First-principles data

MgSc2GeO6 (No. 164), +0.8% equibiaxial strain in (0001); LDA+SOC; lowest q = 0 optical phonon frequency ν_opt (minus sign if imaginary): 60.57 cm^-1
MgAs2 (No. 11); TASK; electronic DOS in a window of about ±0.2 eV centered on the Fermi energy: 0.056 states/eV per atom
Mg4CoPt3Sb4 (P-43m); DFT-r2SCAN; formation energy from the elements: -0.63 eV/atom
GaAl5Sb6 (No. 21); DFT-PBEsol (remark: without LO-TO splitting); top zone-centre optical mode: 334 cm^-1
Ir2CoAl4 (R-3m); DFT-r2SCAN; mean atomic volume: 14.3 Å3/atom
PdFe8 (No. 139); PET-OMat-S (machine-learned potential); incompressibility: 153 GPa
Sc4RuCo (I422); PBEsol+DMFT; maximum dynamically screened moment of a d shell in the paramagnetic state: 0.087 Bohr magnetons; largest instantaneous d-electron local moment: 1.431 Bohr magnetons; mass enhancement factor: 1.048
CaMgS2 (No. 123), +1.2% equibiaxial strain in (001); DFT-r2SCAN; mean atomic volume: 21.0 Å3/atom
Ag3PS4 (No. 121); DFT-HSE06; mean atomic volume: 22.1 Å3/atom; vs expt.: Ag3PS4 (Pmn21): volume = 21.32 Å³/atom (diffraction)
Zn4SSe3 (No. 8), -1.5% equibiaxial strain in (001), other strain components zero; Stillinger-Weber (force field); total energy per atom referenced to zero strain: 5.358 meV/atom; ⟨σ_∥⟩ (tension positive): -2.700 GPa
AlBN2 (No. 31); sX-LDA; calculated E_g^dir: 5.681 eV
V3Ni (No. 223); DFT-r2SCAN; mean atomic volume: 12.5 Å3/atom